Computed values

rhombohedral Ca3SiO5 in R3m, -3.6% biaxial strain in the (10-10) plane / rigid-ion Morse (force field) / volume per atom: 13.3 A^3/atom [experimental value: unstrained Ca3SiO5 (R3m): volume 13.10 Å³/atom (diffraction)]